crystal; symmetry; system; theory; remark; result; expt.
NiIn₄; Pm3̄m; -; GGA-PBEsol; -; "DOS within ~0.2 eV of EF 0.535 states/eV per atom; Voigt–Reuss–Hill shear modulus 19.61 GPa; Young's modulus E in the Hill approximation 53.08 GPa; C11 121.1 GPa; C12 30.01 GPa; C44 10.24 GPa"; -
Cu3Au-type Pt₃Ni; -; -; r²SCAN+SOC; doubtful: the run may have ended in a false, metastable or unconverged electronic or spin state; "DOS within ~0.2 eV of EF 1.339 states/eV per atom; largest local magnetic moment (spin contribution) 0.971 μB; highest atom-resolved orbital moment mL in absolute value 0.070 μB"; -
Cr₃MnIn₂; P4mm; -; MACE-MPA-0 (machine-learned potential); -; "Voigt–Reuss–Hill shear modulus 59.64 GPa; Young's modulus E in the Hill approximation 145.6 GPa; C11 160.1 GPa; C12 50.08 GPa; C13 61.99 GPa; C33 118.0 GPa"; -
Pb₃HgSTe₃; Amm2; -; GGA-PBEsol; without LO-TO splitting; top zone-centre optical mode 203 cm^-1; -
MgZr₂O₅; Cmcm; -; DD-r²SCANH; -; calculated Eg 7.46 eV; -
LiF₂; P1̄; -; r²SCAN; -; static dielectric constant 6.1; -
Sc₂InAlN₄; P2/m; -; GGA-PBEsol; without LO-TO splitting; top zone-centre optical mode 677 cm^-1; -
BaSrBi2B2S8; Cm; -; r²SCAN; -; "harmonic mean of the directional hole effective masses 0.716 m0; highest Γ-point phonon frequency of the simulation cell 907.8 cm^-1"; -
TiCr₅; C2/m; -2.4% biaxial (010) strain at constant perpendicular cell length; WC; -; "DOS within ~0.2 eV of EF 0.610 states/eV per atom; elastic strain energy 24.13 meV per atom; mean in-plane normal stress in the tension-positive convention -14.66 GPa"; -
chalcopyrite ZnSiN₂; -; +2% biaxial (110) strain at constant perpendicular cell length; r²SCAN; -; "lowest ω_opt(Γ) (< 0 if imaginary) 175.3 cm^-1; orientationally averaged electronic relative permittivity εr,∞ 4.933; static refractive index n(0) averaged over directions 2.221"; ZnSiN2 (Pna21): refractive index 2.205 (film, at 676.4 nm, along c, TE max guided mode, assumed to be n_z)
Au₂Al; Cmc2₁; -; r²SCAN; -; formation energy -0.31 eV atom⁻¹; Au2Al (γ): formation enthalpy -104.7 kJ/mol
Cu3Au-type VIr₃; -; -; optB88-vdW; -; mean atomic volume 14.2 Å^3/atom; volume 13.83 Å³/atom (diffraction)
MgInF₆; Fm3̄m; -; r²SCAN; -; lowest ω_opt(Γ) (< 0 if imaginary) 26.70 cm^-1; -
Al₂PSb; Pmc2₁; biaxial ε∥ = -1%, (001) plane; HLE17; -; calculated Eg 1.60 eV; -
Mo₄GeSn₃; P6̄m2; -; HSE; -; calculated Eg 0.00 eV; -
Li5Zn4; P-3m1; -; GGA-PBEsol; -; formation energy -0.17 eV atom⁻¹; -